Simulation summary

hexagonal MnAgGa in P6₃/mmc by DFT-r2SCAN => E_f -0.03 eV per atom
Ti₂InN MAX phase by OFR2 => E_f -1.23 eV per atom
cubic KLuRuH₆ in F4̄3m by vdW-DF2 => E_f -0.47 eV per atom
monoclinic Ca₂Nb₂O₇ in C2/m by optB86b-vdW (remark: doubtful: it includes the strain energy of another functional's geometry) => E_f -3.15 eV per atom; vs measured: Ca2Nb2O7 (P21): formation enthalpy -3346 kJ/mol (298.15 K)
tetragonal Cs₂CaH₂F₂ in I4/mmm by DFT (LDA) (remark: doubtful: it includes the strain energy of another functional's geometry) => E_f -1.99 eV per atom
cubic Ti₂WAl in Fm3̄m by PET-OMAD-S (machine-learned potential) => E_f -0.23 eV per atom
tetragonal BaSrF₂Br₂ in P4mm by PET-MAD-S 1.6 (machine-learned potential) => E_f -3.49 eV per atom
tetragonal TaRuNiAl in P4mm by DFT-PBEsol => E_f -0.45 eV per atom
trigonal SnInBiSe in P3m1 by r²SCAN+rVV10 => E_f -0.26 eV per atom
monoclinic Zr₂GeSi₂ in C2/c by DFT (LDA) (remark: doubtful: it includes the strain energy of another functional's geometry) => E_f -0.68 eV per atom
monoclinic ZnIn₂SeS₃ in Cm by SevenNet-0 (machine-learned potential) => E_f -0.63 eV per atom
TiTaAlN in P-6m2 by DFT-PBEsol => E_f -1.05 eV per atom
tetragonal Ca₄CdAs in P4/mmm by DFT (LDA) => E_f -0.55 eV per atom
tetragonal Sc₃RhNi₂ in P4/mmm by vdW-DF2 => E_f -0.76 eV per atom
trigonal TiVSeTe₃ in P3m1 by SOGGA (remark: doubtful: it includes the strain energy of another functional's geometry) => E_f -0.50 eV per atom
orthorhombic TaNbV₂O₁₀ in Amm2 by r²SCAN+D3(BJ) => E_f -2.60 eV per atom
trigonal Si₄Ge₃Sn in P3m1 by vdW-DF2 => E_f 0.11 eV per atom
tetragonal Ga₅PAs₄ in I4̄ by optB88-vdW (remark: doubtful: it includes the strain energy of another functional's geometry) => E_f -0.35 eV per atom
tetragonal As₂O₂Te in I4/mmm by MACE-MPA-0 (machine-learned potential) => E_f -0.49 eV per atom
monoclinic La₂In₂Se₅S in Cm by HSE06+D3(BJ) => E_f -1.37 eV per atom
hexagonal PtB in P6₃/mmc by RPA@r²SCAN => E_f 0.14 eV per atom
Ba3LaO4 in I4/mmm by DFT-r2SCAN => E_f -2.82 eV per atom
Ba3LaY3O9 in R3 by r²SCAN+D3(BJ) (remark: doubtful: it includes the strain energy of another functional's geometry) => E_f -3.47 eV per atom
orthorhombic Pb₃ZnS₄ in Amm2 by DFT-r2SCAN => E_f -0.60 eV per atom